MgCd2Sn2Te5 [I-4m2]
functional: r2SCAN meta-GGA
remark: without LO-TO splitting
highest zone-center phonon frequency: 261 cm⁻¹

D022 TaAl3 [I4/mmm], +0.75% shear strain between [100] and [001]
functional: EAM (force field)
remark: without LO-TO splitting
highest zone-center phonon frequency: 278 cm⁻¹

BaSrCaFeO5 [Imm2], at 8 GPa
functional: PET-OMat-S (machine-learned potential)
remark: without LO-TO splitting
highest zone-center phonon frequency: 637 cm⁻¹

HfTi2Ag3 [P4/mmm]
functional: PET-OMat-S (machine-learned potential)
remark: without LO-TO splitting
highest zone-center phonon frequency: 200 cm⁻¹

anti-ThCr2Si2-type La2BiO2, +1.6% biaxial strain in the (001) plane, other dimensions held
functional: DFT (PBEsol)
remark: without LO-TO splitting
highest zone-center phonon frequency: 414 cm⁻¹

Cs2K2ZnAs2 [R-3m], on the lattice of Cs2K2ZnSb2
functional: SOGGA
remark: without LO-TO splitting
highest zone-center phonon frequency: 293 cm⁻¹

Co2Sn2Ge [P-3m1]
functional: r2SCAN meta-GGA
remark: without LO-TO splitting
highest zone-center phonon frequency: 204 cm⁻¹

MgSnP2 [I-42d]
functional: PET-OMAD-S (machine-learned potential)
remark: without LO-TO splitting
highest zone-center phonon frequency: 357 cm⁻¹

Zr2S2SeTe [P3m1]
functional: rev-vdW-DF2
remark: without LO-TO splitting
highest zone-center phonon frequency: 315 cm⁻¹

A15 V3Sn [Pm-3n], -1% uniaxial strain along [110]
functional: PET-MAD-S 1.6 (machine-learned potential)
remark: without LO-TO splitting
highest zone-center phonon frequency: 265 cm⁻¹

ilmenite-type NaNbO3 [R-3]
functional: DFT (PBEsol)
remark: without LO-TO splitting
highest zone-center phonon frequency: 778 cm⁻¹

Ga4PAsSb2 [Pmm2], +0.75% uniaxial strain along [010]
functional: SevenNet-0+D3(BJ) (machine-learned potential)
remark: without LO-TO splitting
highest zone-center phonon frequency: 312 cm⁻¹

MoSSe [P21/m], on the lattice of ZrSSe
functional: r2SCAN+rVV10
remark: without LO-TO splitting
highest zone-center phonon frequency: 386 cm⁻¹
measured: MoSSe (Janus 2H-type monolayer, P3m1): highest zone-centre phonon 444 cm⁻¹ (monolayer, 10 K, Raman)

Sr2TaO4 [I4/mmm], at 2 GPa
functional: HSE12
remark: without LO-TO splitting
highest zone-center phonon frequency: 655 cm⁻¹

MnPd2In [Fm-3m], +1.5% biaxial strain in the (001) plane, other dimensions held
functional: MACE-MPA-0 (machine-learned potential)
remark: without LO-TO splitting
highest zone-center phonon frequency: 148 cm⁻¹

Sc2RuFe [P4/mmm]
functional: r2SCAN meta-GGA
remark: doubtful; without LO-TO splitting
highest zone-center phonon frequency: 309 cm⁻¹

omega-titanium, -1.5% uniaxial strain along [0001]
functional: GFN1-xTB (tight binding)
remark: without LO-TO splitting
highest zone-center phonon frequency: 278 cm⁻¹

Ni2Ge2STe3 [R3m], on the lattice of Pb2Ge2STe3
functional: MACE-MPA-0 (machine-learned potential)
remark: without LO-TO splitting
highest zone-center phonon frequency: 186 cm⁻¹

InBi2O4Br [P4/mmm]
functional: DFT (PBEsol)
remark: without LO-TO splitting
highest zone-center phonon frequency: 534 cm⁻¹

titanium diselenide [P42/mnm]
functional: LDA+U
remark: without LO-TO splitting
highest zone-center phonon frequency: 319 cm⁻¹

ZnPbSn2P3Sb [P1], -0.5% biaxial strain in the (100) plane
functional: PET-OMAD-S (machine-learned potential)
remark: without LO-TO splitting
highest zone-center phonon frequency: 327 cm⁻¹

Sc4InAlN6 [C2/m]
functional: PET-OMat-S (machine-learned potential)
remark: without LO-TO splitting
highest zone-center phonon frequency: 618 cm⁻¹

PdAuNiSn2 [P3m1], -0.5% biaxial strain in the (10-10) plane
functional: MACE-MPA-0 (machine-learned potential)
remark: without LO-TO splitting
highest zone-center phonon frequency: 193 cm⁻¹

Ti2PtPdCu2Al2 [P-4m2]
functional: DFT (PBEsol)
remark: without LO-TO splitting
highest zone-center phonon frequency: 319 cm⁻¹

TiNi2Al3 [P4/mmm]
functional: DFT (PBEsol)
remark: without LO-TO splitting
highest zone-center phonon frequency: 353 cm⁻¹

InZn5 [P4/mmm]
functional: HSE06 hybrid DFT
remark: without LO-TO splitting
highest zone-center phonon frequency: 158 cm⁻¹

Ga3Al3TeSe2S3 [P31m], +2% biaxial strain in the (0001) plane
functional: HSE06+D3(BJ)
remark: without LO-TO splitting
highest zone-center phonon frequency: 423 cm⁻¹

BaBi2ZrO6 [R-3]
functional: r2SCAN meta-GGA
remark: without LO-TO splitting
highest zone-center phonon frequency: 635 cm⁻¹

Sc4PSe3 [Pm-3m], +1% biaxial strain in the (111) plane
functional: HSE06 hybrid DFT
remark: without LO-TO splitting
highest zone-center phonon frequency: 290 cm⁻¹

CaGa3Al4 [P4/mmm]
functional: HSE06 hybrid DFT
remark: without LO-TO splitting
highest zone-center phonon frequency: 323 cm⁻¹

Ge2Zn3O5 [Cm]
functional: DFT (PBEsol)
remark: without LO-TO splitting
highest zone-center phonon frequency: 644 cm⁻¹

InSn [P4/mmm], at 3 GPa
functional: r2SCAN meta-GGA
remark: without LO-TO splitting
highest zone-center phonon frequency: 101 cm⁻¹